Computed values

When Hg15Cd16WO16Se16 in P1 is calculated with r2SCAN meta-GGA, the bulk modulus is 56 GPa.
When Ni7Zn in Fm-3m is calculated with r2SCAN meta-GGA, the bulk modulus is 204 GPa.
When AgMg15Hf8O32 in Cm is calculated with r2SCAN meta-GGA, the bulk modulus is 140 GPa.
When RhSi15C16 in Cm is calculated with r2SCAN meta-GGA, the bulk modulus is 225 GPa.
When AgHg2BS4 in Pmn21 is calculated with r2SCAN meta-GGA, the bulk modulus is 67 GPa.
When ErTl7 in Fm-3m is calculated with r2SCAN+rVV10, the bulk modulus is 48 GPa.
We ran r2SCAN+rVV10 on ErBiCl6 in Amm2 and found that its bulk modulus is 31 GPa.
We ran r2SCAN+U+rVV10 on 2H-AgGaO2 in P63/mmc and found that its bulk modulus is 166 GPa. In the lab, AgGaO2 (delafossite, R-3m) shows a bulk modulus of 172 GPa (powder, high-pressure X-ray diffraction).
We ran r2SCAN meta-GGA on HgIn4P4S in R3m and found that its bulk modulus is 66 GPa.
When Fe3IrSi4 in R3 is calculated with r2SCAN meta-GGA, the bulk modulus is 195 GPa.
We ran r2SCAN+D4 on CdZn7P8Se8S16 in C2 and found that its bulk modulus is 31 GPa.
We ran r2SCAN+rVV10 on NaSrSnNbO6 in P2_1 and found that its bulk modulus is 153 GPa.